DFT results

| compound | space group | system | theory | remark | result | lab value |
|---|---|---|---|---|---|---|
| w-boron nitride | P6_3mc, no. 186 | +2.25% shear, axes [1-100] and [11-20] | optPBE-vdW | - | lowest optical phonon frequency at Γ (imaginary shown as negative) 472.6 1/cm | - |
| intermetallic PtAl3 | P2_1/m, no. 11 | - | HSE | doubtful: it includes the strain energy of another functional's geometry | E_form -0.57 eV/atom | - |
| GaAlB2N4 | R3m, no. 160 | - | optB86b-vdW | - | E_form -0.88 eV/atom | - |
| FeB-type zirconium monogermanide | - | - | DFT-LDA | doubtful: it includes the strain energy of another functional's geometry | E_form -0.91 eV/atom | - |
| silicon carbide | P3m1, no. 156 | under biaxial strain of -1.5% in the (11-20) plane | GGA-PBEsol | without LO-TO splitting | ω_max(Γ) 953 1/cm | unstrained SiC (3-layer polytype, F-43m): highest zone-centre phonon 795 cm⁻¹ (Raman) |
| Mg6ZrO8 | Fm-3m | - | GGA-PBEsol | - | computed Eg (direct) 4.423 eV | - |
| intermetallic ScAg5 | P-62m, no. 189 | - | r²SCAN | - | lattice constant a 5.054 Å; lattice constant c 4.842 Å; mass density 9.060 g/cm3; average nearest-neighbor distance 2.911 Å | - |
| PdNi4Zn5 | P4/mmm | - | HSE | - | DOS within ~0.2 eV of EF 0.227 states/eV per atom | - |